DFT-LDA run on Sr3CdIrO6 (R-3c), +0.8% biaxial strain in the (0001) plane finished: calculated bandgap = 0.0 eV
LDA+SOC run on WMoTe4 (P-6m2), +1.5% biaxial strain in the (0001) plane, other dimensions held finished: direction-averaged hole mass mh (harmonic mean) = 0.370 m_0
GGA-PBE run on Ag5Pb2O6 (P-31m), -2.4% uniaxial strain along [0001] finished: calculated bandgap = 0.0 eV; vs lab value: unstrained Ag5Pb2O6 (P-31m): band gap 0 eV (a metal, no gap)
GGA-PBE run on rock-salt neodymium monosulfide (remark: without LO-TO splitting) finished: maximum zone-center phonon frequency (no LO-TO splitting) = 241 cm-1
r²SCAN run on RbAlPBr (Cc), +0.5% biaxial strain in the (100) plane finished: calculated minimum direct band gap = 2.518 eV
GGA-PBE run on willemite-II Si3N4 (I-43d), +1% biaxial strain in the (001) plane finished: minimum optical phonon frequency ω_min at the Γ point (imaginary modes negative) = 273.9 cm-1, direction-averaged optical dielectric constant = 4.716; vs lab value: unstrained Si3N4 (amorphous): electronic permittivity 4.2
GGA-PBEsol run on Ni6GaAl (P4/mmm), at 4.5 GPa finished: lattice parameter a = 3.499 Å, unit-cell parameter c = 7.002 Å, calculated density = 8.697 g/cc, mean NN distance = 2.472 Å, shortest Ni–neighbor distance in the first coordination shell = 2.472 Å, maximum distance from Ni to its first-shell neighbors = 2.477 Å
GGA-PBEsol run on In2GaAlO6 (P-6m2) finished: calculated bandgap = 1.8 eV
GGA-PBEsol run on Co (Fm-3m) finished: lattice parameter a = 3.464 Å, calculated density = 9.415 g/cc, mean NN distance = 2.450 Å; vs lab value: a = 3.55 Å (fcc (β), 293 K), density 8.8 g/cm³ (fcc, 298 K)
r²SCAN run on orthorhombic PtSi (Pnma) finished: electronic DOS in a window of about ±0.4 eV centered on the Fermi energy = 0.226 states/eV per atom
GGA-PBEsol run on Sn (Pm-3m) finished: calculated density = 7.058 g/cc, mean NN distance = 3.034 Å, lattice parameter a = 3.034 Å, avg. NN distance at the Sn site (6 neighbors) = 3.034 Å; vs lab value: Sn (β, I41/amd): density 7298.4 kg/m³, or 7.2984 g/cm³ (288 K)
GGA-PBE run on Ag5PS4Cl2 (Amm2), -1.6% biaxial strain in the (010) plane (remark: without LO-TO splitting) finished: maximum zone-center phonon frequency (no LO-TO splitting) = 489 cm-1
GGA-PBEsol run on CuPt-ordered In2AsSb, +0.5% biaxial strain in the (10-10) plane finished: calculated bandgap = 0.0 eV; vs lab value: InAs0.50Sb0.50 (alloy, zinc blende, F-43m): band gap 0.11 eV (film, 5 K, magneto-infrared transmission)
PET-OMat-S (machine-learned potential) run on TiTaRuAl (P4mm) finished: B0 = 155 GPa
PBE+D4 run on Na3PAs2I2 (Fmm2) finished: calculated minimum direct band gap = 1.139 eV
GW (G0W0 from PBE) run on MoSTe (R3m) finished: calculated minimum direct band gap = 1.855 eV